Within PBEsol, Fe2La2O3S2 (I4/mmm, No. 139) (remark: without LO-TO splitting) is found to have a highest-frequency Γ mode without LO–TO splitting of 503 cm-1. Within PBEsol, PdPt3Si2 (Cm, No. 8) (remark: without LO-TO splitting) is found to have a highest-frequency Γ mode without LO–TO splitting of 369 cm-1. Within PBEsol, Na5Ga2 (R-3m) (remark: without LO-TO splitting) is found to have a highest-frequency Γ mode without LO–TO splitting of 174 cm-1. Within PBEsol, rocksalt MnSe (remark: not the ground state; without LO-TO splitting) is found to have a highest-frequency Γ mode without LO–TO splitting of 190 cm-1. Within PET-OMat-S (machine-learned potential), LaNaGeO4 (P4/nmm, No. 129) (remark: without LO-TO splitting) is found to have a highest-frequency Γ mode without LO–TO splitting of 799 cm-1. Within PET-MAD-S 1.6 (machine-learned potential), CdPb3S2Se2 (R3m, No. 160) (remark: without LO-TO splitting) is found to have a highest-frequency Γ mode without LO–TO splitting of 240 cm-1. Within PBEsol, NaKSe6At2 (R3, No. 146) (remark: without LO-TO splitting) is found to have a highest-frequency Γ mode without LO–TO splitting of 253 cm-1. Within PBEsol, Sc3PtIn2 (P4/mmm) (remark: without LO-TO splitting) is found to have a highest-frequency Γ mode without LO–TO splitting of 246 cm-1. Within MACE-MPA-0 (machine-learned potential), ZrCoGe2 (P4/nmm) (remark: without LO-TO splitting) is found to have a highest-frequency Γ mode without LO–TO splitting of 294 cm-1. Zn3YP3 (P6_3/mmc, No. 194) was studied in PBEsol (remark: without LO-TO splitting), where its highest-frequency Γ mode without LO–TO splitting equals 360 cm-1. BiTeF (P3m1, No. 156) (uniaxially strained by +0.8% along [11-20]) was studied in HSE06+D3 (remark: without LO-TO splitting), where its highest-frequency Γ mode without LO–TO splitting equals 173 cm-1. Within r²SCAN, AlCu2BS4 (I-4, No. 82) ((001) biaxial strain, ε = -0.8%) (remark: without LO-TO splitting) is found to have a highest-frequency Γ mode without LO–TO splitting of 610 cm-1. CdAuCs2I (P4/nmm, No. 129) (under 2 GPa pressure) was studied in PET-OMat-S (machine-learned potential) (remark: without LO-TO splitting), where its highest-frequency Γ mode without LO–TO splitting equals 104 cm-1. Within r²SCAN, TaNbSi2C4 (P3m1, No. 156) (uniaxially strained by -2.4% along [11-20]) (remark: without LO-TO splitting) is found to have a highest-frequency Γ mode without LO–TO splitting of 737 cm-1. CuCaSi3 (I4mm, No. 107) was studied in SevenNet-0 (machine-learned potential) (remark: without LO-TO splitting), where its highest-frequency Γ mode without LO–TO splitting equals 374 cm-1. Within r²SCAN, CoSrF6 (R-3m, No. 166) (remark: without LO-TO splitting) is found to have a highest-frequency Γ mode without LO–TO splitting of 584 cm-1. Si2TiS3Se3 (P3m1, No. 156) was studied in r2SCAN+D3(BJ) (remark: without LO-TO splitting), where its highest-frequency Γ mode without LO–TO splitting equals 530 cm-1. WCd3N4 (I-42m, No. 121) was studied in PBEsol (remark: without LO-TO splitting), where its highest-frequency Γ mode without LO–TO splitting equals 871 cm-1. Si2GeSn (Cm) (-0.5% uniaxial strain along [010]) was studied in r²SCAN (remark: without LO-TO splitting), where its highest-frequency Γ mode without LO–TO splitting equals 432 cm-1. Ga3AlS4F4 (P3m1, No. 156) was studied in PET-MAD-S 1.6+D3(BJ) (machine-learned potential) (remark: without LO-TO splitting), where its highest-frequency Γ mode without LO–TO splitting equals 820 cm-1. Within PBEsol, CuZnPb4O6 (C2/m, No. 12) (using the Ba4ZnCuO6 cell parameters) (remark: without LO-TO splitting) is found to have a highest-frequency Γ mode without LO–TO splitting of 626 cm-1. HfTa2Si6 (C222, No. 21) was studied in PBEsol (remark: without LO-TO splitting), where its highest-frequency Γ mode without LO–TO splitting equals 399 cm-1. ZnCd4MgTe6 (P3m1, No. 156) was studied in r²SCAN (remark: without LO-TO splitting), where its highest-frequency Γ mode without LO–TO splitting equals 268 cm-1. Within r²SCAN, CuNiCo (Imm2, No. 44) (remark: without LO-TO splitting) is found to have a highest-frequency Γ mode without LO–TO splitting of 265 cm-1. Cs2KAsF6 (Fm-3m) was studied in PBEsol (remark: without LO-TO splitting), where its highest-frequency Γ mode without LO–TO splitting equals 474 cm-1. Within PBEsol, GaZr4Si (I422, No. 97) (remark: without LO-TO splitting) is found to have a highest-frequency Γ mode without LO–TO splitting of 315 cm-1. Within r²SCAN, stannite BeCu2SnSe4 (I-42m) (remark: without LO-TO splitting) is found to have a highest-frequency Γ mode without LO–TO splitting of 493 cm-1. Within r2SCAN+D3(BJ), VF5 (Cc, No. 9) (remark: without LO-TO splitting) is found to have a highest-frequency Γ mode without LO–TO splitting of 846 cm-1. SrPb2S3 (P-3m1, No. 164) was studied in WC (remark: without LO-TO splitting), where its highest-frequency Γ mode without LO–TO splitting equals 246 cm-1. Within HSE06, Zn2Pt3V (P4/mmm, No. 123) (remark: without LO-TO splitting) is found to have a highest-frequency Γ mode without LO–TO splitting of 283 cm-1. Within HSE06, Al6Ga3ZrHf2 (Fmmm, No. 69) (remark: without LO-TO splitting) is found to have a highest-frequency Γ mode without LO–TO splitting of 336 cm-1. Within HSE06, γ-Si3N4 (Fd-3m) (+3% biaxial strain in the (111) plane, other dimensions held) (remark: without LO-TO splitting) is found to have a highest-frequency Γ mode without LO–TO splitting of 925 cm-1. Measurements on unstrained Si3N4 (P63/m) find a highest zone-centre phonon of 1047 cm⁻¹ (Raman).